First-principles data

[DFT (PBEsol)] Ti3VAl2C2 (P3m1), Ta dopant on a Ti site (Ta_{Ti}) (site 3 of 3), 1 in 12: substitution energy = 0.28 eV
[SevenNet-l3i5 (machine-learned potential)] TiAl2 (I41/amd), Fe dopant on an Al site (Fe_{Al}) (next to 6 Al and 6 Ti), 1 in 16: substitution energy = 0.58 eV
[DFT (PBE)] LiAgCl2 (Pmn21), neutral H at an interstitial site (H_{i}), under +0.5% of biaxial strain in the (001) plane, 32-atom cell: net spin moment of the cell = 1 μB, largest spin moment on one atom = 0.151 μB
[DFT (PBE)] FeB, (001) film, about 7 Å thick, with Ga for the outermost B: net moment = 0.69 μB per atom
[DFT (PBE)] BaMgSe2 (R-3m), Bi substituting for Se, 1 in 14: calculated widest gap near the Fermi level = 0.699 eV, calculated gap between filled and empty levels = 0.000 eV
[PET-OMat-S (machine-learned potential)] CSi2 (P3m1), (11-20) face, 9.6 Å film: surface energy = 1.20 J/m²
[DFT (PBE)] Ta4Nb4C5P3 (Cm): mean distance from P to its 6 nearest neighbours = 2.454 Å, mean distance from C to its 6 nearest neighbours = 2.362 Å
[LAK] Pb4SnSe5 (R-3m) (remark: doubtful: it includes the strain energy of another functional's geometry): energy of formation = -0.58 eV per atom
[PBE+D3(BJ)] ε-indium(II) selenide, two-dimensional structure, 2 layers: ionization potential = 5.65 eV
[HSEsol] titanium(IV) oxide, (110)-oriented film, about 12 Å thick, with Se for the outermost O (remark: doubtful: this k-mesh is coarse for a metal): work function = 4.71 eV
[GLLB-SC] K2PdC2 (P-3m1): calculated band gap = 3.33 eV [measured: optical gap 2.55 eV (at the absorption edge's inflection point, at an unstated temperature, by diffuse reflectance, on a powder)]
[DFT (PBE)] HfZr2N3 (I4/mmm), (110) face, 4.6 Å film: mean distance to the nearest neighbour = 2.217 Å, distance between the film's outermost nuclei = 2.430 Å, shortest distance between two atoms = 2.141 Å
[SevenNet-l3i5 (machine-learned potential)] Mg2Zn3CdO6 (Cm): shear modulus (Hill average) = 36.36 GPa, Young's modulus (Hill average) = 98.82 GPa, highest zone-centre vibration of the computed cell = 555.0 cm⁻¹, energy of mixing from MgZn2O3 and MgCd2O3 in the Cm structure = 15.12 meV/atom
[DFT (LDA)] zirconium(IV) silicate (I41/amd), (110) face, 7.0 Å film: electron affinity = 3.77 eV
[DFT (PBEsol)] CdGeBrCl5, two-dimensional structure (remark: doubtful: the cell and its end members may not have kept one structure): energy of mixing from CdGeBr6 and CdGeCl6 as such sheets = 1.041 meV/atom
[DFT (r2SCAN)] 2H-barium cobaltate (P63/mmc), neutral Ba vacancy (V_{Ba}), 30-atom cell: density of states within about 0.4 eV of the Fermi level = 0.324 states/eV per atom, spin polarisation near the Fermi level = -96.61 %, net spin moment of the cell = 8 μB, largest spin moment on one atom = 0.967 μB
[WC] MgCdZn3S5 (R3m), (11-20) face, 3.8 Å film: ionization potential = 6.16 eV
[DFT (r2SCAN)] Pd6Ge2Si (P3), As substituting for Ge (9-fold site), 1 in 6 (remark: doubtful: it includes the strain energy of another functional's geometry): substitution energy = 0.33 eV
[DFT (r2SCAN)] HfZrTi2Ge2Si6 (C2): volume = 15.6 Å³ per atom
[DFT (PBE)] Rh3Ni2 (C2/m): lattice constant a = 8.672 Å, lattice constant b = 2.671 Å, lattice constant c = 6.439 Å, density = 10.96 g/cm³, mean distance to the nearest neighbour = 2.588 Å, β of the conventional cell = 120.0 °
[PET-OMAD-S (machine-learned potential)] Ni2In3 (P-3m1), (0001) face, 5.4 Å film: surface energy = 1.11 J/m²
[revPBE] Hg2SSe (Pmc21), (110) face, 11.0 Å film (remark: doubtful: it includes the strain energy of another functional's geometry): surface energy = 0.03 J/m²
[HSE06@PBE] silicon(IV) oxide (Pna21), (010) face, 10.6 Å film: calculated smallest direct gap = 5.698 eV [measured: bulk SiO2 (P42/mnm): optical gap 8.75 eV (single crystal, 290 K, optical absorption threshold)]
[PET-MAD-S 1.6 (machine-learned potential)] Pt6STe5 (Cm): lowest optical phonon at the zone centre (negative if imaginary) = 70.02 cm⁻¹
[optB88-vdW] MgZnPI (P3m1), (11-20) surface, 6.4 Å film: electron affinity = 3.50 eV
[DFT (PBE)] CsRbAu2Se2, (010)-oriented film, about 11 Å thick (on the ordered crystal's own axes): ionization potential = 4.03 eV
[optB88-vdW] HfPtS4 (P2/m), two-dimensional structure, 3 layers (remark: doubtful: the cells may differ in a second way, such as a distortion that only some of them made, so their differences needn't come from the stated change): calculated band gap = 0.79 eV
[DFT (PBE)] hafnium titanate (P2/c), (001) face, 7.6 Å film: mean distance to the nearest neighbour = 1.914 Å, distance between the film's outermost nuclei = 6.787 Å, shortest distance between two atoms = 1.790 Å
[DFT (PBEsol)] R8 germanium, substitutional As (As_{Ge}) (site 2 of 2), 1 in 32: density of states within about 0.4 eV of the Fermi level = 0.199 states/eV per atom
[HSE06@PBE] tetragonal plumbous oxide, two-dimensional structure, 4 layers: electron affinity = 2.48 eV
[PET-MAD-S 1.6 (machine-learned potential)] niobium monophosphide (I41md), (110) face, 7.0 Å film: surface energy = 2.21 J/m²
[DFT (PBE)] Al2TeSe, two-dimensional structure (remark: doubtful): electron affinity = 3.58 eV